When MgHg [Pm-3m] is calculated with PBEsol (remark: without LO-TO splitting), the highest zone-center phonon frequency is 165 cm⁻¹.
We ran LDA on ScNi2Ga [Fm-3m] and found that its density of states within about 0.2 eV of the Fermi level is 0.571 states/eV per atom and its mean Fermi velocity is 4.856 10⁵ m/s.
When GeSiC2 [R3m] (+2% biaxial strain in the (0001) plane) is calculated with PET-OMAD-S+D3(BJ) (machine-learned potential), the mean lattice thermal conductivity at 300 K is 153.4 W/(m K), the lattice thermal conductivity across the c axis at 300 K is 174.9 W/(m K), the lattice thermal conductivity along the c axis at 300 K is 110.5 W/(m K) and the mean lattice thermal conductivity at 300 K with a single isotope of each element is 202.2 W/(m K).
We ran non-SCC DFTB (tight binding) on zinc-blende boron nitride (+1% isotropic strain within the (111) plane) and found that its mean electron effective mass is 0.53 electron masses.
When KMgH3 [Pm-3m] (-2.25% uniaxial strain along [111], other dimensions held) is calculated with PBE, the mean electron effective mass is 0.36 electron masses.
We ran r2SCAN on Ag [Fm-3m] (at 15 GPa) and found that its electron-phonon coupling constant λ is 0.097 and its electrons' mean free path at 300 K is 69.45 nm. When Ag (Fm-3m) at ambient pressure is measured, the electron–phonon coupling constant is 0.11 (tunnelling).
We ran PBE on Nb2CAs MAX phase and found that its density of states within about 0.2 eV of the Fermi level is 0.360 states/eV per atom.
We ran PBEsol on zinc-blende SiGe [F-43m] (-1% isotropic strain within the (001) plane) and found that its Poisson's ratio (Hill average) is 0.224, its longitudinal speed of sound in a polycrystal is 6.392 km/s, its transverse speed of sound in a polycrystal is 3.810 km/s and its elastic Debye temperature is 455.4 K.
We ran LDA on KO3Br [R3m] and found that its volume is 15 Å³ per atom. In experiments on it, the volume is 16.95 Å³/atom (diffraction).
When TaMoN2 [P-6m2] is calculated with PBE, the density of states within about 0.2 eV of the Fermi level is 0.472 states/eV per atom and the mean Fermi velocity is 4.614 10⁵ m/s.
We ran PET-OMAD-S (machine-learned potential) on rock-salt hafnium carbide (under uniaxial strain of -3% in the [001] direction) and found that its volume is 12 Å³ per atom.
When K5Na3S4 [P-43m] is calculated with PBEsol, the bulk modulus is 23 GPa.